β-CsCl: theory against experiment

Density. Calculations give 3.38 g/cm³ with optB86b-vdW, 3.37 g/cm³ with r²SCAN+rVV10, 3.36 g/cm³ with rev-vdW-DF2, 3.16 g/cm³ with PBE, 3.405 g/cm³ with PBEsol and 3.25 g/cm³ with r2SCAN. Experiment gives 3.23 g/cm³ (halite type, high-temperature phase).

Lattice constant a. Calculations give 7.004 Å with r2SCAN, 7.069 Å with PBE and 6.899 Å with PBEsol. Experiment gives 7.094 Å (B1, high-temperature form, above 470 C).

Volume. Calculations give 38.17 Å³/atom with LDA, 42.23 Å³/atom with PBE+D3(BJ), 40.81 Å³/atom with PBEsol+SOC, 42.05 Å³/atom with SCAN, 45.84 Å³/atom with revPBE+D3, 41.73 Å³/atom with PET-MAD-S 1.6+D3(BJ) (machine-learned potential), 44.15 Å³/atom with PBE, 42.96 Å³/atom with r2SCAN, 41.05 Å³/atom with PBEsol, 41.22 Å³/atom with WC, 44.91 Å³/atom with SevenNet-l3i5 (machine-learned potential), 44.39 Å³/atom with PET-OMat-S (machine-learned potential), 43.71 Å³/atom with MACE-MPA-0 (machine-learned potential) and 40.71 Å³/atom with PBEsol+D3. In the lab it is 43.24 Å³/atom (diffraction).